Calculated properties

formula & space group & method & volume [Å³/atom] & experiment \\
\hline
B2 CuSc & Pm-3m, no. 221 & DFT (PBEsol) & 16.6 & volume = 17.26 Å³/atom (diffraction) \\
B2 AgSc & Pm-3m, no. 221 & DFT-LDA & 18.6 & volume = 19.86 Å³/atom (diffraction) \\
fluorite cadmium fluoride & - & DFT-LDA & 12.5 & volume = 13.03 Å³/atom (diffraction) \\
AlC2W & P3m1, no. 156 & DFT (PBEsol) & 12.5 & - \\
ordered Hg0.5Zn0.5S & P3m1, no. 156 & Stillinger-Weber (force field) & 22.3 & - \\
ordered Si0.5Sn0.5 & P-6m2, no. 187 & GFN1-xTB (tight binding) & 27.2 & - \\
Ga2La & P6/mmm, no. 191 & PW91 & 24.1 & volume = 23.79 Å³/atom (diffraction) \\
WSi & P-6m2 & DFT (PBEsol) & 14.7 & - \\
Ta3TiC4 & Pm-3m & PET-MAD-S 1.6 (machine-learned potential) & 10.9 & - \\
carbon & R-3m, no. 166 & rev-vdW-DF2 & 9.0 & C (Fd-3m): volume = 5.67 Å³/atom (313 K, diffraction) \\
Ir3Rh & Pm-3m, no. 221 & DFT (PBEsol) & 13.9 & - \\
zinc-blende AlAs & F-43m & PET-OMat-S+D3(BJ) (machine-learned potential) & 22.8 & volume = 22.67 Å³/atom (diffraction) \\